Q: What does r²SCAN give for TiHfCa2O6 (space group #87)?
A: The mean atomic volume is 12.0 Å³ per atom.

Task: estimate the TM result for FeAg3 (space group Pm-3m) (remark: not the ground state).
Answer: mean atomic volume 15.9 Å³ per atom

Q: What does optB88-vdW give for CdO (space group Fm-3m)?
A: The mean atomic volume is 13.2 Å³ per atom.
In experiments on it, the volume is 12.95 Å³/atom (diffraction).

Q: What does r²SCAN give for MgAg2SnSe4 (space group I-42m) (-1.5% biaxial strain in the (110) plane)?
A: The mean atomic volume is 27.0 Å³ per atom.

Q: What does SG4 give for Pt2PdSb2 (space group #166) (+1% uniaxial strain along [11-20])?
A: The mean atomic volume is 19.4 Å³ per atom.

Task: estimate the r²SCAN result for Pt4AgNi2 (space group #44).
Answer: mean atomic volume 14.5 Å³ per atom

Task: estimate the PET-OMat-S+D3(BJ) (machine-learned potential) result for C5H5FBrN (space group P21/m) (at 3 GPa).
Answer: mean atomic volume 10.2 Å³ per atom

Q: What does mBEEF give for K2NiF4-type Ca2GeO4 (space group I4/mmm) (+1.5% uniaxial strain along [110])?
A: The mean atomic volume is 11.9 Å³ per atom.
When unstrained Ca2GeO4 (Pnma) is measured, the volume is 14.46 Å³/atom (295 K, diffraction).